DFT results

r2SCAN meta-GGA gives NaNiTiO4 in P21/m a density ρ of 3.92 g cm⁻³, an E<sub>hull</sub> (compound itself excluded from the hull) of 70 meV per atom and a cohesive energy of 5.31 eV/atom.
r2SCAN meta-GGA predicts that Ti<sub>2</sub>PbCaO<sub>6</sub> in I4mm, no. 107 has a calculated E<sub>g</sub> of 2.33 eV.
r2SCAN+U predicts that Mo<sub>2</sub>BeLi<sub>2</sub>O<sub>5</sub> in Cm, no. 8 has an E<sub>form</sub> of -2.18 eV/atom.
r2SCAN meta-GGA predicts that potassium tricyanomethanide in P-1, no. 2 has an E<sub>form</sub> of 0.09 eV/atom.
DFT (PBE) gives OsMnTiSi in F-43m, no. 216 a net magnetic moment μ of 0.22 μ_B/atom.
r2SCANh gives RbSbAs<sub>2</sub>O<sub>8</sub> in P-3, no. 147 a net magnetic moment μ of 0.00 μ_B/atom.
r2SCAN+U predicts that vanadium dioxide(M1) (remark: the magnetic order is undecided) has a maximum on-site magnetic moment of 0.82 μ_B, a saturation magnetisation μ_0M_s of 0.39 T and an E(lowest non-FM order) − E(FM) of 0.0 meV per magnetic atom.
In experiments on NaPN2 (I-42d), the volume is 10.78 Å³/atom (diffraction). HSE06 hybrid DFT gives chalcopyrite NaPN2 in I-42d an average volume per atom of 10.7 Å³ per atom.
r2SCAN+rVV10 predicts that NaTl2FeCl6 in Fm-3m has a density ρ of 4.64 g cm⁻³ and a cohesive energy of 3.26 eV/atom.
r2SCAN+U gives GaTiF6 in P-1 an average volume per atom of 12.5 Å³ per atom.
r2SCAN meta-GGA predicts that Ni<sub>4</sub>MnSc in F-43m, no. 216 has a net magnetic moment μ of 0.92 μ_B/atom.
PBE0 gives Fe<sub>2</sub>O<sub>5</sub>As in C2/c, no. 15 a calculated E<sub>g</sub> of 2.00 eV.
r2SCAN meta-GGA gives Zn<sub>2</sub>EuGe<sub>2</sub> in I4/mmm, no. 139 a density ρ of 7.28 g cm⁻³, an E<sub>hull</sub> (compound itself excluded from the hull) of 6 meV per atom, a cohesive energy of 3.02 eV/atom and a DOS(E<sub>F</sub>) of 0.29 per eV per atom.
DFT (PBE) gives B19 IrMo a net magnetic moment μ of 0.00 μ_B/atom.
r2SCAN meta-GGA gives U<sub>2</sub>CN in R-3m, no. 166 (remark: the crystal is unstable) an energy released on reaction with ice of 3.64 eV per molecule.
r2SCAN meta-GGA predicts that Tc<sub>2</sub>CsAs<sub>2</sub> in I4/mmm, no. 139 has an E<sub>form</sub> of -0.37 eV/atom.
HSE06 hybrid DFT predicts that HoNaO<sub>2</sub> in R3m, no. 160 (remark: 4f levels left out) has a calculated direct gap E<sub>g</sub>^dir of 5.67 eV.
r2SCAN+U+V gives MnCoPN<sub>3</sub> in Cc, no. 9 (element: Co) a mean r2SCAN linear-response U of 6.78 eV and a r2SCAN linear-response inter-site V averaged over the ligands of 0.85 eV.
the Hubbard-I limit (on PBEsol, with multiplets scaled to measurement) predicts that EuTiO<sub>4</sub>H in C2/m, no. 12 has a rare-earth valence (Hubbard-I) of 3 and a charge transfer energy Δ<sub>CT</sub> from the occupied bands to the 4f shell of 3.47 eV.
In experiments on AgAlS2 (chalcopyrite, I-42d), the density is 3.94 g/cm³. DFT (PBE) predicts that silver aluminum sulfide in P3m1, no. 156 has a density ρ of 4.42 g cm⁻³, an E<sub>hull</sub> (compound itself excluded from the hull) of 68 meV per atom and a cohesive energy of 3.72 eV/atom.
HSE06 hybrid DFT gives potassium dichloroiodate in P4/mmm, no. 123 a calculated direct gap E<sub>g</sub>^dir of 2.28 eV.
HSE06 hybrid DFT predicts that ZrHf<sub>2</sub>O<sub>6</sub> in P-62m, no. 189 has a calculated direct gap E<sub>g</sub>^dir of 3.61 eV.
DFT (PBE) gives Ir<sub>2</sub>RuB<sub>2</sub> in R3m, no. 160 an average volume per atom of 11.3 Å³ per atom.
r2SCAN meta-GGA gives ZnAuSc in Cmcm, no. 63 a bulk elastic modulus of 110 GPa.